Measurements on BN (hexagonal (layered), P63/mmc) find a smallest direct gap of 6.42 eV (film, 300 K, photocurrent excitation spectroscopy). GLLB-SC predicts that a (11-20)-oriented surface of w-boron nitride (t_film = 7.6 Å) has a calculated minimum direct band gap of 7.011 eV.

DFT-PBE predicts that a (001)-oriented surface of Cu5Ni (space group P2/m) (t_film = 6.2 Å) has an electronic density of states near the Fermi level (within about 0.2 eV) of 0.527 states/eV per atom.

PBE+D3(BJ) gives an ultrathin sheet of Mo3Se2S4 (space group P1) (1-layer) a mean nearest-neighbour (NN) spacing of 2.429 angstrom, a thickness t measured between outermost atomic centres of 3.465 angstrom and a lattice parameter a of 5.528 angstrom.

DFT-HSE06 predicts that an ultrathin sheet of 3R-molybdenum disulfide (space group R3m) (2-layer-thick film) (remark: doubtful: the step to a band edge, which was taken from another method's bands, may not hold here) has a calculated E_gap of 1.80 eV.

optB88-vdW gives an ultrathin sheet of GeSb2S2Te2 (space group R3m) (1-layer) (remark: doubtful) an ionization potential of 5.37 eV.

PBE0@PBE predicts that a (001)-oriented surface of lanthanum niobate (space group I4_1/a) (t_film = 5.7 Å) has an E_vac − E_CBM of 1.35 eV.

DFT-r2SCAN gives W on a lattice site in niobium (substituted fraction x = 1/32) a lattice parameter a of 3.298 angstrom, a mean distance between the dopant and its 8 nearest neighbours of 2.818 angstrom and a volumetric strain based on volume per atom of -0.428 %.

DFT-HSE06 predicts that a (11-20)-oriented surface of AlIn2P3 (space group P3m1) (t_film = 4.1 Å) has a calculated E_gap of 2.71 eV.

DFT (LDA) gives GeCSi4 (space group C2221) an enthalpy of formation of 0.11 eV atom⁻¹.

DFT-r2SCAN gives a neutral Sn monovacancy in Sn3SSe5 (space group P31m) (27-atom host supercell, chemical potentials taken from the elemental phases) (remark: doubtful: it includes the strain energy of another functional's geometry) an E_f of 3.28 eV.

DFT (LDA) predicts that the (100) surface of Au3In (space group Pmmn) (7.1 Å film) has an electronic density of states near the Fermi level (within about 0.2 eV) of 0.482 states/eV per atom.

Measurements on Co (Fm-3m) find a mean surface energy of 2.282 J/m² (high temperature, near melting point). MEAM (force field) predicts that a (111)-oriented surface of cobalt (space group Fm-3m) (t_film = 22.0 Å) has a γ_surf of 2.09 J m-2.

DFT-r2SCAN predicts that substitutional Zn on the Mg site (next to 8 Mg) in Mg3Ca (space group Fm-3m) (substituted fraction x = 1/24) has a lattice parameter a of 7.411 angstrom, a mean distance between the dopant and its 8 nearest neighbours of 3.128 angstrom and a volumetric strain based on volume per atom of -1.696 %.

HSE06@PBE gives AlGaIn2N4 (space group Cm) a calculated E_gap of 1.71 eV.

PET-MAD-S 1.6 (machine-learned potential) predicts that AuCuAl4 (space group Cmme) has a cell volume per atom of 16.0 Å³/atom.

optB88-vdW gives a neutral Sn interstitial in TaSnSe4 (space group P-3m1) (24-atom cell) an electronic density of states near the Fermi level (within about 0.4 eV) of 0.309 states/eV per atom.